DFT results

crystal & space group & system & functional & result & measured \\
\hline
niobium tin platinum sulfide NbSnPtS$_{6}$ & P3m1 & - & r2SCAN+rVV10 & density of states N(E) averaged over approximately E$_{F}$ ± 0.2 eV 0.258 states/eV per atom & - \\
potassium magnesium iodide K$_{2}$MgI$_{4}$ & Cmmm & - & HSE06 & formation energy from the elements -1.48 eV per atom & - \\
Al$_{4}$Ga$_{4}$Se$_{7}$S & P3m1 & +1.5% biaxial strain in the (0001) plane & rVV10 & orientationally averaged effective hole mass (harmonic average) 0.177 m_e; total energy per atom referenced to zero strain 3.653 meV/atom; ⟨σ$_{∥}$⟩ (tension positive) 1.505 GPa & - \\
rhodium silicide Rh$_{7}$Si & Fm$\bar{3}$m & - & PET-OMat-S (machine-learned potential) & V/N 13.8 A^3/atom & - \\
magnesium orthosilicate (Mg$_{2}$SiO$_{4}$) & P$\bar{3}$m1 & - & HSE06 & V/N 10.4 A^3/atom & Mg2SiO4 (Pnma): volume = 10.37 Å³/atom (diffraction) \\
intermetallic TaPd$_{9}$Ga$_{2}$ & I4/mmm & I4/mmm order with 67% unlike pairs & HSE06 & density of states N(E) averaged over approximately E$_{F}$ ± 0.4 eV 0.258 states/eV per atom & - \\
gold mercury indium sulfide AuHg$_{2}$InS$_{4}$ & Pmn2$_{1}$ & - & r²SCAN & V/N 25.4 A^3/atom & - \\
PTeF$_{3}$ & Pmn2$_{1}$ & at 8 GPa & r2SCAN+D3(BJ) & effective mass of electrons 0.77 m_e & - \\
magnesium beryllium zinc telluride Mg$_{2}$Be$_{2}$ZnTe$_{5}$ & R3m & - & PBEsol & formation energy from the elements -0.28 eV per atom & - \\
intermetallic MnCo$_{2}$Al & Fm$\bar{3}$m & +0.8% biaxial strain in the (110) plane & PBEsol & theoretical density 7.378 g/cm3; mean nearest-neighbour distance 2.434 Å; distance from aluminum to the closest atom in its first coordination shell 2.435 Å; longest center-to-vertex distance in the Al coordination polyhedron 2.454 Å; lattice strain perpendicular to the (110) planes -0.479 % & - \\
intermetallic Ir$_{5}$GaAl$_{4}$ & P4/mmm & +4.5% shear strain between [110] and [001] & r²SCAN & mean nearest-neighbour distance 2.542 Å; distance from iridium to the closest atom in its first coordination shell 2.536 Å; longest center-to-vertex distance in the Ir coordination polyhedron 2.691 Å & - \\
intermetallic AuCu$_{4}$Ag$_{2}$In$_{2}$ & C2/m & - & LDA & calculated energy gap 0.00 eV & - \\